First-principles data

| Crystal | Symmetry | Case | Method | Result | lab value |
|---|---|---|---|---|---|
| CaMoO4 | - | (001) film, about 8 Å thick | PBEsol | a-axis lattice constant 5.210 Å; average nearest-neighbor distance 1.872 Å; z_max − z_min of the atomic positions 7.480 Å | - |
| Sr2TiTaO6 | P4/mmm | Hf substituting for Ti, 1 in 4 | r²SCAN | a-axis lattice constant 4.006 Å; c 8.016 Å; average nearest-neighbor distance at the 6-coordinate dopant site 2.043 Å; relative change in volume per atom 1.669 % | - |
| In3AlTeSe3 | P3m1 | - | PBE+D3(BJ) | a-axis lattice constant 4.015 Å; c 16.63 Å; theoretical density 5.262 g/cm3; average nearest-neighbor distance 2.640 Å; mean separation ⟨d⟩ between aluminum and its 4 closest neighbors 2.562 Å | - |
| Y2CH2 | P-3m1 | - | r²SCAN | a-axis lattice constant 3.665 Å; c 6.001 Å | a = 3.656, c = 5.997 Å (diffraction) |
| ScTaInC | P6_3mc | +0.8% biaxial strain in the (0001) plane | PBEsol | a-axis lattice constant 3.232 Å; c 14.58 Å | - |
| B2 RuSi | - | Pd(Ru) defect, 3.12% Pd doping | PBEsol | a-axis lattice constant 2.914 Å; average nearest-neighbor distance at the 8-coordinate dopant site 2.578 Å; relative change in volume per atom 0.433 % | - |
| rock-salt ZrC | Fm-3m | - | PBE | a-axis lattice constant 4.710 Å | a = 4.685 Å |
| Nb4CN2 | I-4m2 | P substituting for N (site 2 of 2), 1 in 10 | PBEsol | a-axis lattice constant 4.424 Å; c 8.740 Å; average nearest-neighbor distance at the 6-coordinate dopant site 2.365 Å; relative change in volume per atom 2.608 % | - |